Simulation summary

compound & symmetry & functional & formation energy [eV per atom] & experiment \\
\hline
Lu₃TiO & Pm-3m, no. 221 & PBEsol & -1.05 & - \\
vanadium aluminum carbide MAX phase & - & RPA@r²SCAN & -0.54 & formation enthalpy -0.4879 eV/atom (298 K, from measured equilibrium temperature) \\
Sc₆Ru₃Zn₃BC₂ & C2/m, no. 12 & PET-OMat-S (machine-learned potential) & -0.43 & - \\
Pb₅SnS₆ & C2/m, no. 12 & HSE06 & -0.51 & - \\